Computed values

We ran HSE06 on MgTe [P4_2/mnm] and found that its calculated direct gap Eg^dir is 3.28 eV. As measured, MgTe (F-43m) has a band gap of 3.5 eV (quoted in the Experimental column of Table 1). We ran r2SCAN+U on FeO [P42/m] and found that its calculated direct gap Eg^dir is 1.66 eV.